Simulation summary

Heusler AlHfPd2 (#225) was studied in r²SCAN, where its lattice parameter a equals 6.386 Å. In experiments on it, a = 6.373 Å (polycrystal, powder X-ray diffraction).
B2 ScAg (Pm-3m) was studied in optB88-vdW, where its volume per atom equals 20 Å^3/atom. Measurements on ScAg (Pm-3m) find a volume of 19.86 Å³/atom (diffraction).
YbNaP2S6 (#2) was studied in rev-vdW-DF2, where its lattice parameter a equals 6.865 Å, its b-axis lattice constant equals 7.107 Å, its cell parameter along the c axis equals 9.086 Å, its angle between the b and c axes equals 87.61 °, its lattice angle β equals 87.26 ° and its lattice angle γ equals 88.89 °.
Within vdW-DF2, Nb2Rb3AsSe11 (#9) is found to have a lattice parameter a of 15.791 Å, a b-axis lattice constant of 13.773 Å, a cell parameter along the c axis of 10.412 Å and a lattice angle β of 100.16 °.
body-centered cubic lithium was studied in r2SCANh, where its volume per atom equals 21 Å^3/atom. When it is measured, the volume is 21.05 Å³/atom (20 K, diffraction).
Within PBE0, MgNb2O6 (magnesium niobate) (#60) is found to have an ε∞ of 4.24.
FeB-type titanium monosilicide was studied in HSE06+D3, where its enthalpy of formation equals -0.9 eV atom⁻¹. In the lab, it shows a formation enthalpy of -145 kJ/mol (direct reaction calorimetry).
AsSeI (#14) was studied in optB88-vdW, where its enthalpy of formation equals -0.2 eV atom⁻¹.